{"formula": "dipalladium silicide", "sg": "Fm3̄m", "xc": "PBE", "cell volume per atom [Å³ per atom]": 15.7, "experiment": "Pd2Si (P-62m): volume 13.94 Å³/atom (diffraction)"}